With optB86b-vdW, we obtain for Ga1 S3 Tl3 (P-1) a calculated band gap of 1.29 eV.
With r²SCAN, we obtain for C15b HfNi5 a calculated band gap of 0.00 eV.
With HSE06, we obtain for Ca1 Te4 Y2 (Fd-3m) a calculated band gap of 2.35 eV.
With HSE06, we obtain for Ruddlesden-Popper SrLa2Al2O7 a calculated band gap of 4.40 eV.
Calculations on r-BN with DD-r2SCANH yield a calculated band gap of 6.59 eV. Experimentally, it has an optical gap of 5.95 eV (3-layer polytype, 8 K, micro-photoluminescence).
With GGA-PBE, we obtain for CeZrRe3Os (P-3m1) a calculated band gap of 0.00 eV.
With HSE06, we obtain for ordered PbTe0.5S0.5 (R-3m) a calculated band gap of 0.96 eV.
Calculations on Ca1 Mg1 Na2 (P4mm) with r²SCAN yield a calculated band gap of 0.00 eV.
With r²SCAN, we obtain for Ti3Ir9Pt6H2 (C222) (no spin) a calculated band gap of 0.00 eV.
With r²SCAN, we obtain for C1 Dy1 P1 Ru2 (Cmcm) (remark: 4f levels left out) a calculated band gap of 0.00 eV.
With r2SCAN+rVV10, we obtain for I6 In2 Th1 (P21/c) a calculated band gap of 2.60 eV.
Calculations on PbSnP2S6 (P21) with HSE06+D3 yield a calculated band gap of 2.42 eV.
Calculations on Cd1 H6 I2 P2 (C2/m) with DD-r2SCANH with spin-orbit coupling yield a calculated band gap of 4.41 eV.
With r2SCANh, we obtain for Ag1 Pa1 Te3 (Cmcm) a calculated band gap of 0.30 eV.
With r2SCAN+rVV10, we obtain for K1 Se4 Si1 Y1 (P21) a calculated band gap of 2.60 eV.
With r2SCAN+rVV10, we obtain for Lu1 Na1 Se2 (R-3m) a calculated band gap of 2.23 eV.